DFT results

Al2AsP (space group P-4m2)
functional: DFT (r2SCAN)
remark: without LO-TO splitting
maximum zone-center phonon frequency (no LO-TO splitting): 417 1/cm

BiAgOTe (space group P4/nmm, #129)
functional: DFT (r2SCAN)
remark: without LO-TO splitting
maximum zone-center phonon frequency (no LO-TO splitting): 374 1/cm

Li₂GeO₃ (space group Cmc2₁, #36)
functional: DFT (r2SCAN)
remark: without LO-TO splitting
maximum zone-center phonon frequency (no LO-TO splitting): 810 1/cm

V₂Bi₄O₁₁ (space group P-1, #2)
functional: DFT (r2SCAN)
remark: without LO-TO splitting
maximum zone-center phonon frequency (no LO-TO splitting): 906 1/cm

AuYBaTe₃ (space group Cmcm, #63)
functional: r2SCAN+rVV10
remark: has imaginary modes; without LO-TO splitting
maximum zone-center phonon frequency (no LO-TO splitting): 166 1/cm

CuHfSi₂ (space group P4/nmm, #129)
functional: DFT (r2SCAN)
remark: without LO-TO splitting
maximum zone-center phonon frequency (no LO-TO splitting): 359 1/cm

KSCN (space group Pbcm)
functional: DFT (r2SCAN)
remark: without LO-TO splitting
maximum zone-center phonon frequency (no LO-TO splitting): 2084 1/cm

RuSrSbO₆ (space group P312, #149)
functional: DFT (r2SCAN)
remark: without LO-TO splitting
maximum zone-center phonon frequency (no LO-TO splitting): 674 1/cm

Cu₃K₄Br₁₀ (space group I4/mmm, #139)
functional: r2SCAN+rVV10
remark: has imaginary modes; without LO-TO splitting
maximum zone-center phonon frequency (no LO-TO splitting): 188 1/cm

GaLaO₃ (space group Imma, #74)
functional: DFT (r2SCAN)
remark: without LO-TO splitting
maximum zone-center phonon frequency (no LO-TO splitting): 718 1/cm

CsCl-type RuV
functional: DFT (r2SCAN)
remark: without LO-TO splitting
maximum zone-center phonon frequency (no LO-TO splitting): 151 1/cm

CdCs₂Te₂ (space group Ibam, #72)
functional: r2SCAN+rVV10
remark: without LO-TO splitting
maximum zone-center phonon frequency (no LO-TO splitting): 156 1/cm

GaCa (space group Cmcm, #63)
functional: DFT (r2SCAN)
remark: without LO-TO splitting
maximum zone-center phonon frequency (no LO-TO splitting): 214 1/cm

CsBiO2 (space group C2/c)
functional: DFT (r2SCAN)
remark: without LO-TO splitting
maximum zone-center phonon frequency (no LO-TO splitting): 567 1/cm

V₄NiCuO₁₂ (space group C2, #5)
functional: r2SCAN+U
remark: without LO-TO splitting
maximum zone-center phonon frequency (no LO-TO splitting): 972 1/cm

Cs2MgH4 (space group I4/mmm)
functional: DFT (r2SCAN)
remark: without LO-TO splitting
maximum zone-center phonon frequency (no LO-TO splitting): 1051 1/cm

Al₃Zr₃C₅ (space group P6₃/mmc, #194)
functional: DFT (r2SCAN)
remark: has imaginary modes; without LO-TO splitting
maximum zone-center phonon frequency (no LO-TO splitting): 790 1/cm

VAlO₄ (space group P6₃mc, #186)
functional: DFT (r2SCAN)
remark: has imaginary modes; without LO-TO splitting
maximum zone-center phonon frequency (no LO-TO splitting): 1077 1/cm

Li₄SeO₅ (space group C2/c, #15)
functional: DFT (r2SCAN)
remark: without LO-TO splitting
maximum zone-center phonon frequency (no LO-TO splitting): 796 1/cm

MgCd4S5 (space group R3m)
functional: r2SCAN+rVV10
remark: without LO-TO splitting
maximum zone-center phonon frequency (no LO-TO splitting): 376 1/cm

AgC₂N₃ (space group P3₁21, #152)
functional: r2SCAN+rVV10
remark: without LO-TO splitting
maximum zone-center phonon frequency (no LO-TO splitting): 2388 1/cm

Ag2CuMnO4 (space group P2/m)
functional: r2SCAN+U
remark: without LO-TO splitting
maximum zone-center phonon frequency (no LO-TO splitting): 689 1/cm

FeMg₁₄CuO₁₆ (space group Pmmm, #47)
functional: r2SCAN+U
remark: has imaginary modes; without LO-TO splitting
maximum zone-center phonon frequency (no LO-TO splitting): 625 1/cm

Ba3ZnNb2O9 (space group P-3m1)
functional: DFT (r2SCAN)
remark: without LO-TO splitting
maximum zone-center phonon frequency (no LO-TO splitting): 785 1/cm
experiment: highest zone-centre phonon = 783.7 cm⁻¹ (powder, 295 K, Raman)